Computed values

Compound, Space group, lab value, Method, Volume [Å^3/atom]
tetragonal actinium thorium bismuth telluride AcThBiTe, P4/mmm, -, PBEsol, 34.4
Ce2AsON, I-4m2, -, r2SCAN, 18.4
triclinic vanadium technetium oxide VTcO6, P1, -, r2SCAN, 12.4
CsBrF, I4/mmm, -, r2SCAN, 30.9
Li3Zn2SbO6, C2/m, -, r2SCAN, 9.6
tetragonal GeSe4Zn2, I-4, -, r2SCAN, 23.9
tetragonal NiP4Si3, I-42m, volume = 17.22 Å³/atom (diffraction), r²SCAN+rVV10, 17.2
MoSe2, P31m, -, r²SCAN+rVV10, 21.0
orthorhombic sodium palladium arsenide Na2PdAs2, Cmcm, -, r2SCAN, 22.8
Y3PaC2H4, P-3m1, -, r2SCAN, 13.7
Sc2ZrS4, P4/mmm, -, r2SCAN, 19.6
KNa, P63/mmc, -, r2SCAN, 55.9
trigonal potassium iridium telluride KIrTe2, P-3m1, -, r2SCAN, 28.2
hexagonal protactinium aluminum antimonide Pa5AlSb3, P6_3/mcm, -, r²SCAN+rVV10, 24.8
cubic P3Si, Im-3, -, r2SCAN, 16.9
InGa2Se3, Cm, -, r2SCAN, 27.4